Simulation summary

## trigonal TaMoS3Se (No. 156), (0001) biaxial strain, ε∥ = +3%, ε⊥ = 0
PBE+D3(BJ) results
density of states within about 0.2 eV of the Fermi level: 0.430 states/eV per atom
energy relative to the unstrained cell: 24.68 meV/atom
mean in-plane stress, positive in tension: 6.907 GPa

## pyrolusite (manganese dioxide), +0.75% uniaxial strain parallel to [110]
PBEsol results
volume: 9.1 Å³ per atom
observed: unstrained MnO2 (P42/mnm): volume 9.25 Å³/atom (diffraction)

## Ba4Zr3TiO12 (P4/mmm)
PBE0 results
theoretical smallest direct gap: 4.211 eV

## alpha-LiFeO2-type lithium indium oxide, (001) biaxial strain, ε = +3%
PBEsol+D3(BJ) results
mean electron mass: 0.31 electron masses